Task: estimate the PBE result for AuCu2AsTe4 (P-42m).
Answer: formation energy -0.02 eV/atom

Task: estimate the B3PW91 result for In2AsP (P3m1) ((0001)-plane biaxial strain: +2%, cell clamped out of plane).
Answer: theoretical smallest direct gap 0.807 eV

Task: estimate the PBEsol result for K4ZnP2 (R-3m) (+4.5% biaxial strain in the (0001) plane) (remark: doubtful).
Answer: mean electronic relative permittivity 4.814

Q: What does PBEsol give for NaAgB2Se4 (I422)?
A: The lattice constant a is 7.207 Å, the lattice constant c is 5.584 Å, the density is 5.364 g/cm³, the mean distance to the nearest neighbour is 2.256 Å, the shortest distance from Ag to its first shell of neighbours is 2.792 Å and the longest distance from Ag to its first shell of neighbours is 3.075 Å.

Q: What does LDA give for Ni2AuSn (Fm-3m)?
A: The density of states within about 0.4 eV of the Fermi level is 0.599 states/eV per atom.

Task: estimate the SevenNet-0 (machine-learned potential) result for TaNb2P3 (P-3m1).
Answer: elastic constant C44 43.34 GPa

Task: estimate the PBE result for In6SbBi5 (Pmm2).
Answer: lattice constant a 4.978 Å, lattice constant b 14.93 Å, lattice constant c 4.986 Å, density 8.318 g/cm³, mean distance to the nearest neighbour 3.127 Å and shortest distance from In to its first shell of neighbours 3.074 Å

Q: What does LAK give for Ge3Si3N8 (P-6) (remark: doubtful)?
A: The hole mass (harmonic mean over directions) is 6.022 m_e.

Q: What does revPBE give for AuCl (Fm-3m) (remark: doubtful: the cell is unstable against strain in DFT)?
A: The elastic constant C11 is 18.01 GPa, the elastic constant C12 is 54.60 GPa and the elastic constant C44 is 1.09 GPa.

In experiments on NaScO2 (R-3m), a = 3.166, c = 16.27 Å (diffraction).
Q: What does PBEsol give for O3-NaScO2 (R-3m)?
A: The lattice constant a is 3.151 Å, the lattice constant c is 16.23 Å, the density is 3.570 g/cm³, the mean distance to the nearest neighbour is 2.201 Å, the shortest distance from Sc to its first shell of neighbours is 2.127 Å and the longest distance from Sc to its first shell of neighbours is 2.127 Å.

Q: What does PBE give for Sn5Ga3 (R-3m)?
A: The density of states at the Fermi level is 0.432 states/eV per atom.

Task: estimate the PBEsol result for Cu (Fm-3m) (-0.8% biaxial strain in the (001) plane).
Answer: density of states within about 0.2 eV of the Fermi level 0.294 states/eV per atom, mean Fermi velocity 11.00 10⁵ m/s, energy relative to the unstrained cell 0.821 meV/atom and mean in-plane stress, positive in tension -1.314 GPa

Q: What does rSCAN give for a two-dimensional structure of TiSSe (in the HfSSe lattice) (remark: doubtful)?
A: The ionization energy is 6.08 eV.

Task: estimate the PBEsol result for AlGaPAs (Pmc21) (at a pressure of 1.5 GPa) (remark: without LO-TO splitting).
Answer: highest zone-center phonon frequency 441 cm-1

Q: What does LDA give for Na2Hg2CTe (P-6m2) (in the Na2Hg2CSe lattice)?
A: The mean distance to the nearest neighbour is 2.627 Å and the mean distance from the Te site to its 3 nearest neighbours is 2.489 Å.

Q: What does MACE-MPA-0 (machine-learned potential) give for MgLaScO4 (I4mm)?
A: The volume is 12.6 Å³/atom.

Q: What does PBE give for TiSi (Cmmm) (+1.5% (001) biaxial strain)?
A: The density of states within about 0.2 eV of the Fermi level is 0.594 states/eV per atom, the energy relative to the unstrained cell is 3.796 meV/atom and the mean in-plane stress, positive in tension is 2.895 GPa.

Task: estimate the MACE-MPA-0 (machine-learned potential) result for Sr2HfRuO6 (C2/m) (+1% biaxial strain in the (001) plane).
Answer: volume 13.4 Å³/atom

Task: estimate the PBEsol result for ZrC (Fm-3m) (in the TiC lattice).
Answer: mean distance to the nearest neighbour 2.147 Å and mean distance from the Zr site to its 6 nearest neighbours 2.147 Å

Q: What does PBEsol give for Ge2Si3 (R3m) ((0001)-plane biaxial strain: +3%, cell clamped out of plane)?
A: The mean distance to the nearest neighbour is 2.409 Å, the shortest distance from Ge to its first shell of neighbours is 2.421 Å and the longest distance from Ge to its first shell of neighbours is 2.477 Å.

Task: estimate the SevenNet-0 (machine-learned potential) result for V3Co (Pm-3n).
Answer: volume 12.5 Å³/atom

Task: estimate the PBEsol result for TiNbCo4 (F-43m).
Answer: density of states within about 0.2 eV of the Fermi level 1.393 states/eV per atom, spin polarisation near the Fermi level -7.12 % and largest spin moment on one atom 0.364 μB

Q: What does PET-OMat-S (machine-learned potential) give for ZrTiSi2 (Pmn21) (at a pressure of 2.5 GPa)?
A: The volume is 16.1 Å³/atom.

Task: estimate the WC result for Fe2SnSi (P-6m2).
Answer: density of states within about 0.4 eV of the Fermi level 0.898 states/eV per atom, spin polarisation near the Fermi level -54.81 % and largest spin moment on one atom 1.230 μB